First-principles data

rev-vdW-DF2 gives Br2 Ca1 I4 Th1 (C2) (remark: doubtful: it includes the strain energy of another functional's geometry) a mixing enthalpy with respect to C2/m CaThI6 and C2/m CaThBr6 of 8.463 meV per atom.

DFT-LDA predicts that WZ indium phosphide (ε_[11-20] = -1.6%, uniaxial) has a calculated minimum direct energy gap of 0.382 eV. Measurements on InP (P63mc) find a band gap of 1.42 eV (nanostructure, 300 K, photoluminescence).

SevenNet-0 (machine-learned potential) predicts that Al8 Cu1 Ti2 (P4/mmm) has a lowest Γ-point phonon frequency excluding acoustic modes (imaginary reported as negative) of 72.96 cm^-1.

DFT-LDA gives HfSn2GeO8 (Imm2) a me* of 0.27 m_e.

GGA-PBEsol gives Ag1 Al7 (Fm-3m) a lowest Γ-point phonon frequency excluding acoustic modes (imaginary reported as negative) of 80.24 cm^-1, a dimensionless electron–phonon coupling λel-ph of 0.423 and an electron mean free path at 300 K of 12.72 nm.

DFT-LDA predicts that hafnium monosulfide (I41md) has an atomic volume of 16 Å³/atom.

DFT-LDA gives As1 Ba4 Br1 Cl1 Rh1 (P2/m) (ε_[010] = +2%, uniaxial) a calculated VBM–CBM gap of 0.9 eV.

PET-OMat-S (machine-learned potential) gives zinc sulfide (Pmmn) a directionally averaged lattice thermal conductivity κL at 300 K of 6.770 W/m·K and an average lattice thermal conductivity of the isotopically pure crystal at 300 K of 6.913 W/m·K. Measurements on ZnS (zincblende, F-43m) find a thermal conductivity of 26.4 W/(m K) (273 K, natural mineral).